{"formula": "W2Ti2STe7", "sg": "Cm", "xc": "r²SCAN", "calculated bandgap [eV]": 0.00}
{"formula": "MgZn2O3", "sg": "P3m1", "case": "-2% uniaxial strain parallel to [1-100]", "xc": "PET-OMAD-S+D3(BJ) (machine-learned potential)", "energy relative to the unstrained structure [meV/atom]": 1.599, "uniaxial stress σ (positive in tension) [GPa]": -2.153}
{"formula": "MnFePd3Ni3", "sg": "P-4m2", "xc": "r²SCAN", "magnetic moment [μB/atom]": 1.28}
{"formula": "α-lithia", "case": "-1.6% biaxial strain parallel to (111)", "xc": "rigid-ion Morse (force field)", "V/N [Å³/atom]": 8.1, "experimental value": "unstrained Li2O (Fm-3m): volume 8.22 Å³/atom (diffraction)"}
{"formula": "tetrabromosilane (SiBr4)", "sg": "P2_1/c", "xc": "DFT-LDA", "calculated min. direct gap [eV]": 3.904}
{"formula": "L12 Au3Ni", "case": "at a pressure of 6 GPa", "xc": "GGA-PBE", "lowest zone-center optical phonon frequency (negative if imaginary) [cm⁻¹]": 91.00}
{"formula": "zinc blende SiGe", "xc": "GW (G0W0@PBE)", "calculated bandgap [eV]": 1.02, "experimental value": "Si0.5Ge0.5 (alloy, amorphous): optical gap 1.43 eV (film, hydrogenated a-Si,Ge:H, about 50 at.% Ge, magnetron sputtered, Tauc plot)"}
{"formula": "BaSrHfSnO6", "sg": "Pmmm", "case": "+0.8% uniaxial strain parallel to [010]", "xc": "DFT-LDA", "remark": "doubtful", "directionally averaged hole effective mass (harmonic mean) [m0]": 1.134}
{"formula": "Ru3HgC", "sg": "Pm-3m", "xc": "PET-OMat-S (machine-learned potential)", "V/N [Å³/atom]": 13.8}
{"formula": "Mn2HgCd", "sg": "Fm-3m", "xc": "GGA-PBEsol", "DOS within ~0.2 eV of E_F [states/eV per atom]": 0.566, "average band velocity magnitude at E_F [10⁵ m/s]": 4.152, "maximum atom-resolved spin moment [Bohr magnetons]": 3.684}
{"formula": "lithium hexafluoroarsenate (LiAsF6)", "sg": "R-3", "xc": "GGA-PBE", "remark": "without LO-TO splitting", "top zone-centre optical mode [cm⁻¹]": 642, "experimental value": "highest zone-centre phonon 712 cm⁻¹ (powder, infrared absorption)"}
{"formula": "W3MoGeSi7", "sg": "Amm2", "case": "+3% biaxial strain parallel to (010)", "xc": "r²SCAN", "V/N [Å³/atom]": 14.2}
{"formula": "GaAlP2", "sg": "P-4m2", "case": "-0.8% biaxial strain in the (100) plane", "xc": "GGA-PBEsol", "lattice parameter c [Å]": 5.406, "volumetric mass density [g/cm^3]": 3.282, "average nearest-neighbor distance ⟨d_NN⟩ [Å]": 2.349, "minimum first-shell distance around Ga [Å]": 2.348, "d_max from Ga to its first coordination shell [Å]": 2.356, "strain perpendicular to the (100) plane [%]": 0.502}
{"formula": "TiCrCSi", "sg": "R3m", "xc": "PET-OMat-S (machine-learned potential)", "B_0 [GPa]": 161}
{"formula": "Rb2CrF6", "sg": "Fm-3m", "case": "(001) in-plane biaxial strain of +3%, no out-of-plane cell relaxation", "xc": "GGA-PBE", "spin polarization near the Fermi level [%]": 100, "maximum atom-resolved spin moment [Bohr magnetons]": 1.862, "energy relative to the unstrained structure [meV/atom]": 4.272, "average of the two in-plane principal stresses (tension taken as positive) [GPa]": 1.126}
{"formula": "Cd6S2Se3Te", "sg": "P3m1", "xc": "GGA-PBE", "V/N [Å³/atom]": 30.0}
{"formula": "Cd2HgZnS4", "sg": "P3m1", "case": "P3m1 ordered phase, 30% dissimilar pairs", "xc": "PBE+D3", "directionally averaged hole effective mass (harmonic mean) [m0]": 0.375}
{"formula": "Mo2SSe3", "sg": "Imm2", "case": "-1% biaxial strain parallel to (010)", "xc": "rev-vdW-DF2", "V/N [Å³/atom]": 19.5}
{"formula": "PdSi2", "sg": "I4/mcm", "xc": "SevenNet-0 (machine-learned potential)", "formation energy [eV per atom]": -0.18}
{"formula": "4H-silicon carbide", "sg": "P6_3mc", "case": "+3% biaxial strain parallel to (0001)", "xc": "Tersoff (force field)", "V/N [Å³/atom]": 10.9, "experimental value": "unstrained SiC (27-layer polytype, R3m): volume 10.34 Å³/atom (diffraction)"}
{"formula": "Pt4SSeTe6", "sg": "Pm", "xc": "DFT-LDA", "calculated bandgap [eV]": 0.00}
{"formula": "InAl3O6", "sg": "R32", "case": "R3 ordered phase, 38% dissimilar pairs", "xc": "HSE06@PBE", "calculated bandgap [eV]": 5.17}
{"formula": "PbReSe4", "sg": "P3m1", "case": "at 0.5 GPa", "xc": "DFT-LDA", "magnetic moment [μB/atom]": 0.11}
{"formula": "Pb2SnTiO6", "sg": "Fm-3m", "xc": "GGA-PBEsol", "unit cell dimension a [Å]": 7.992, "volumetric mass density [g/cm^3]": 8.808, "average nearest-neighbor distance ⟨d_NN⟩ [Å]": 2.134, "minimum first-shell distance around Pb [Å]": 2.826, "d_max from Pb to its first coordination shell [Å]": 2.826}